Calculated properties

Formula, Symmetry, System, Method, Volume [Å³/atom], lab value
In5PSb4, "I-4, No. 82", -, r²SCAN, 33.1, -
AlGaP2O8, C2, -, PET-OMat-S (machine-learned potential), 15.4, -
B5N2PAs2, "R3m, No. 160", -, GGA-PBEsol, 10.0, -
monoclinic HfO2, P21/c, at 4 GPa, HSE, 11.1, HfO2 (P21/c) at ambient pressure: volume = 11.53 Å³/atom (diffraction)
LaYCo, Immm, at 8 GPa, r²SCAN, 22.5, -
h-BN, P63/mmc, at 2 GPa, rev-vdW-DF2, 8.5, BN (P63/mmc) at ambient pressure: volume = 9.04 Å³/atom (diffraction)
Hf2CS, "R-3m, No. 166", -, GGA-PBEsol, 14.7, -
Ru2Mo3N5, P-6m2, -, r²SCAN, 10.3, -
Zr-Pt-Li-Zn compound Zr3Pt2LiZn3, "P-62m, No. 189", -, r²SCAN, 17.2, -
cesium rubidium lead iodide CsRb3Pb4I12, "Pm, No. 6", -, r²SCAN, 44.9, -
indium monophosphide, "Cmc2_1, No. 36", -, rMS-RPBEl, 26.3, InP (F-43m): volume = 25.03 Å³/atom (diffraction)
Cd2HgZn2S5, R3m, -, GGA-PBEsol, 22.5, -
Ni4AuPdRh2Ge4, "I4mm, No. 107", +1.6% biaxial strain in the (001) plane, PET-OMAD-S (machine-learned potential), 13.4, -
Nb3TaAsP3, "Cm, No. 8", -, SOGGA, 15.7, -
BiTl2YSeS3, "Pm, No. 6", -, GGA-PBEsol, 26.4, -
BaB2PbO6, "R-3, No. 148", -, MACE-MPA-0 (machine-learned potential), 14.3, -
SbSAt, "P2_1/m, No. 11", -, LDA+SOC, 32.4, -
β-gallium sesquioxide, "C2/m, No. 12", at 15 GPa, PET-OMat-S (machine-learned potential), 10.1, "Ga2O3 (C2/m) at ambient pressure: volume = 10.44 Å³/atom (273 K, diffraction)"
Hf3S5Te, "R3, No. 146", -, rVV10, 24.7, -
potassium indium bromide K3In2Br5, "I4/mmm, No. 139", -, LDA, 32.3, -
Co-Ga-Al-Sn compound Co4GaAl2Sn, "Pmmm, No. 47", -, GGA-PBEsol, 12.3, -
gallium scandium oxide GaScO3, "R3c, No. 161", -, PET-MAD-S 1.6 (machine-learned potential), 10.6, -
V2CGe, "P6_3/mmc, No. 194", at 3 GPa, GGA-PBEsol, 11.4, -
rubidium potassium rhenium oxide RbK2ReO4, "I-4, No. 82", at 5 GPa, r²SCAN, 17.1, -